Simulation summary

[DFT (PBE)] monoclinic hafnium dioxide (#14), biaxially strained by +1.5% in the (001) plane: distance from Hf to its farthest first-shell neighbor = 2.286 Å, strain perpendicular to the (001) plane = -1.266 %
[GLLB-SC] monoclinic Al3B4N7 (#8): direction-averaged hole mass mh (harmonic mean) = 1.682 m_e
[DFT (r2SCAN)] Al3SSeTe, nanosheet: mean nearest-neighbour (NN) spacing = 2.421 Å, geometric thickness (center to center of the outermost atoms) = 5.347 Å, length of lattice vector a = 3.816 Å, length of lattice vector b = 19.69 Å, avg. NN distance at the Al site (4 neighbors) = 2.505 Å
[hybrid DFT (HSE06)] tetragonal Cu2S4TiZn (#82): computed Eg (direct) = 2.163 eV
[PET-OMat-S (machine-learned potential)] tetragonal Fe4Pd (#139): V/N = 12.6 Å^3/atom
[DFT-LDA] tetragonal AsGa2P (#115), shear strain of +1.5% between the [110] and [001] directions: computed band gap = 1.00 eV [observed: unstrained GaP0.5As0.5 (alloy, F-43m): band gap = 2.05 eV]
[DFT-LDA] rhombohedral LiBiO3 (lithium bismuthate) (#167) (remark: doubtful): direction-averaged hole mass mh (harmonic mean) = 2.521 m_e
[DFT (PBEsol)] tetragonal Co3Ni3Ru2 (#115), cell parameters taken from Fe2Co3Ni3 (remark: doubtful): magnetic moment per atom = 0.51 μB/atom
[rSCAN] trigonal GaGe2SbTe5 (#156) (remark: doubtful: it includes the strain energy of another functional's geometry): heat of formation = -0.08 eV/atom
[DFT (PBEsol)] HfNbN2 (P-6m2): V/N = 10.9 Å^3/atom
[HSE06@PBE] monoclinic Ge4S2SeTe (#6), biaxially strained by -1% in the (001) plane: computed Eg (direct) = 1.115 eV
[PET-OMat-S+D3(BJ) (machine-learned potential)] wurtzite InN (P63mc): incompressibility = 128 GPa [observed: bulk modulus = 125.5 GPa (powder, x-ray diffraction in a diamond-anvil cell)]
[SevenNet-0 (machine-learned potential)] HfSnO4 (Cmmm): heat of formation = -2.63 eV/atom
[SevenNet-0 (machine-learned potential)] tetragonal BiCa2O6Ta (#123): lowest q = 0 optical phonon frequency ν_opt (minus sign if imaginary) = -254.0 cm^-1
[DFT (PBEsol)] rhombohedral LaSi8Sr3 (#155): lowest q = 0 optical phonon frequency ν_opt (minus sign if imaginary) = 48.43 cm^-1
[DFT (PBEsol)] NbS4W, nanosheet: WF = 5.94 eV
[DFT (PBE)] monoclinic Al2Ga3InP6 (#6), +0.5% strain applied along the [010] axis (remark: doubtful): effective mass of electrons = 0.21 m_e
[HSE06@PBE] orthorhombic Al2InN3 (#36), (001) biaxial strain, ε∥ = +3%, ε⊥ = 0: computed Eg (direct) = 2.829 eV
[DFT (PBE)] orthorhombic SrIn2S4 (strontium indium sulfide) (#66): distance from S to its farthest first-shell neighbor = 2.576 Å
[DFT-LDA] monoclinic S4SnZr (#10), +1% strain applied along the [001] axis: lowest q = 0 optical phonon frequency ν_opt (minus sign if imaginary) = 42.08 cm^-1
[Stillinger-Weber (force field)] rhombohedral Hg6SeTe6Zn (#160), biaxially strained by +1% in the (0001) plane: V/N = 32.4 Å^3/atom
[DFT (PBEsol)] trigonal Bi3Ga2In (#156): V/N = 33.8 Å^3/atom
[SevenNet-0+D3(BJ) (machine-learned potential)] β-cristobalite silicon dioxide (#122), biaxially strained by +1% in the (001) plane: V/N = 15.0 Å^3/atom [observed: unstrained SiO2 (P3121): volume = 12.62 Å³/atom (diffraction)]
[SevenNet-l3i5 (machine-learned potential)] tetragonal MoO6W (#129), (001) biaxial strain, ε∥ = +1%, ε⊥ = 0: energy difference ΔE with respect to the unstrained lattice = 4.235 meV atom⁻¹, average in-plane normal stress (+ tensile, − compressive) = 4.565 GPa